{"compound": "KTaB2O6", "space_group": "Pmn21", "method": "HSE06+D3", "formation energy [eV/atom]": -2.67}
{"compound": "Ge₃₁B", "space_group": "I4̄3m", "system": "spin polarization neglected", "method": "r²SCAN", "formation energy [eV/atom]": 0.03}
{"compound": "zirconium copper silicide ZrCu₄Si₂", "space_group": "P4₂/mnm", "method": "r²SCAN", "formation energy [eV/atom]": -0.39}
{"compound": "Ba3MgIr2O9", "space_group": "P63/mmc", "method": "r²SCAN", "formation energy [eV/atom]": -2.15}
{"compound": "Pb₃Te₂Br₂", "space_group": "R3̄m", "method": "vdW-DF-cx", "formation energy [eV/atom]": -0.57}
{"compound": "zinc tin bismuth arsenide Zn₇Sn₈BiAs₁₆", "space_group": "I4̄", "method": "HSEsol", "formation energy [eV/atom]": -0.16}
{"compound": "Fe-Zn compound Fe₂Zn₅", "space_group": "C2/m", "method": "r²SCAN", "formation energy [eV/atom]": 0.03}
{"compound": "ruthenium zinc silicide Ru₅ZnSi₄", "space_group": "P4/mmm", "method": "r²SCAN", "formation energy [eV/atom]": -0.57}
{"compound": "Cu₂In₂TeS₃", "space_group": "C2", "method": "r2SCAN+rVV10", "formation energy [eV/atom]": -0.53}
{"compound": "orthorhombic ZnSb", "space_group": "Pbca", "method": "r²SCAN", "formation energy [eV/atom]": -0.07, "expt.": "formation enthalpy = -15.8 kJ/mol (298 K, drop solution calorimetry in liquid tin)"}
{"compound": "K-Cu-Sn compound KCuSn₃", "space_group": "I4mm", "method": "r²SCAN", "formation energy [eV/atom]": -0.14}
{"compound": "yttrium indium selenide YInSe₂", "space_group": "R3̄m", "method": "r2SCAN+rVV10", "formation energy [eV/atom]": -1.50}